crystal  space group  case  lab value  functional  remark  E_form [eV/atom]
TaMo2  P-3m1  -  -  r2SCAN meta-GGA  -  -0.12
InGa2PSb2  I-4m2  -  -  DFT (PBEsol)  -  -0.10
NaCdSi  P4/nmm  -  -  r2SCAN meta-GGA  -  0.09
InBPSb  P3m1  -  -  rSCAN  -  0.05
Hf3ZrN4  P-6m2  -  -  r2SCAN meta-GGA  -  -1.88
MgHgSeTe  R3m  -  -  DFT (PBEsol)  -  -0.60
Ti2VCN2  I4mm  -  -  DFT (PBEsol)  -  -1.37
TiRhCoAl  P4mm  -  -  DFT (PBE)  -  -0.73
hexagonal cadmium sulfide  -  -  formation enthalpy = -150 kJ/mol (298 K, thermochemical tables)  DFT (PBEsol)  -  -0.64
Ti2CuGa  P4/mmm  -  -  DFT (PBE)  -  -0.28
BaAlGa  P-6m2  -  -  PET-OMAD-S (machine-learned potential)  -  -0.33
HfZrTiN3  I4mm  -  -  r2SCAN meta-GGA  -  -1.90
ruthenium aluminide  P-6m2  -  RuAl (Pm-3m): formation enthalpy = -124 kJ/mol (give or take 0.017, by direct synthesis calorimetry)  PET-MAD-S 1.6 (machine-learned potential)  -  -0.45
lanthanum aluminum germanide  I4_1md  -  -  PBE+D3(BJ)  -  -0.74
NaZn3  Pm-3m  -  -  PET-OMAD-S (machine-learned potential)  -  0.16
15R-silicon carbide  R3m  -  formation enthalpy = -65.6 kJ/mol (15R, 298 K)  PBE+D3(BJ)  doubtful: it includes the strain energy of another functional's geometry  -0.37
HfTaC2  P4/mmm  1 + 1 superlattice  -  DFT (PBE)  -  -0.85
ZrAgCuAl  P4mm  -  -  r2SCAN meta-GGA  -  -0.19
CrPb2  P6_222  -  -  DFT-LDA  doubtful: it includes the strain energy of another functional's geometry  0.73
ZrRuNiSi2  I-4m2  -  -  DFT-LDA  -  -0.84
GaB2As2Sb  I-4m2  -  -  PET-OMat-S (machine-learned potential)  -  0.15
indium(I) iodide  Cmcm  -  formation enthalpy = -116 kJ/mol (298 K)  revPBE  -  -0.73
B2 VRu  Pm-3m  -  -  r2SCAN meta-GGA  -  -0.28
InAl2P2N  I-4m2  -  -  DFT (PBEsol)  -  -0.48
GaAlSb2  C222  -  -  MS2  -  0.01
MgPb3Se4  Pm-3m  -  -  SCAN  -  -0.72
YRu2Si2  I4/mmm  -  -  PET-OMAD-S (machine-learned potential)  -  -0.94
LaRuSi  P4/nmm  -  -  DFT (PBE)  doubtful: it includes the strain energy of another functional's geometry  -0.73
Cs2SnBr4Cl2  I4/mmm  -  -  r2SCAN meta-GGA  -  -1.64
Cd3STe2  I-4m2  -  -  PET-OMAD-S (machine-learned potential)  -  -0.44
CaSn  Cmcm  -  formation enthalpy = -38 kcal/mol, or -0.824 eV/atom (298 K)  optB88-vdW  -  -0.66
CaZnSbF  P4/nmm  -  -  DFT-LDA  -  -1.82